{"formula": "Ni2AgZnF8", "sg": "Cmmm", "case": "neutral Ag-on-Ni antisite, 24-atom cell", "xc": "TM", "remark": "not the ground state", "M_tot per cell [Bohr magnetons]": 4.029, "highest spin moment of any atom [Bohr magnetons]": 1.659}
{"formula": "RbKTeF6", "sg": "P3", "xc": "HSE", "calculated widest gap in the density of states around E_F [eV]": 6.241, "calculated energy separation between the highest filled and lowest empty states [eV]": 6.241}
{"formula": "I3Mo", "sg": "Pmmn, #59", "case": "neutral I vacancy (V_{I}) (site 3 of 4), 32-atom supercell, Mo-rich conditions", "xc": "HSE", "remark": "doubtful: it includes the strain energy of another functional's geometry", "ΔE_f [eV]": 1.65}
{"formula": "ordered NiSe0.5S1.5", "case": "neutral S vacancy (V_{S}) in a sheet, 36-atom cell, μ_i = μ_i(pure element)", "xc": "HSE", "ΔE_f [eV]": 0.80}
{"formula": "rock-salt CdTe", "sg": "Fm-3m", "experimental value": "bulk modulus 68.7 GPa (6-coordinate, high-pressure phase)", "xc": "MACE-MPA-0 (machine-learned potential)", "compression modulus [GPa]": 44}
{"formula": "O8Si2SnTi", "sg": "Pmmm, #47", "xc": "r²SCAN", "atomic volume [Å3/atom]": 9.7}
{"formula": "Ba2Pd3Sb4Y", "sg": "C222, #21", "case": "substitutional Sn impurity at the Sb site (Sn_{Sb}) (site 2 of 3), substitution level 1/12", "xc": "HSE", "substitution energy E_sub [eV]": 0.19}
{"formula": "Cs2I6Po", "sg": "Fm-3m, #225", "experimental value": "a = 11.79 Å", "xc": "HSE", "a-axis lattice constant [Å]": 12.09, "D_calc [g/cc]": 4.642, "average nearest-neighbor distance [Å]": 3.278, "shortest interatomic contact [Å]": 2.992}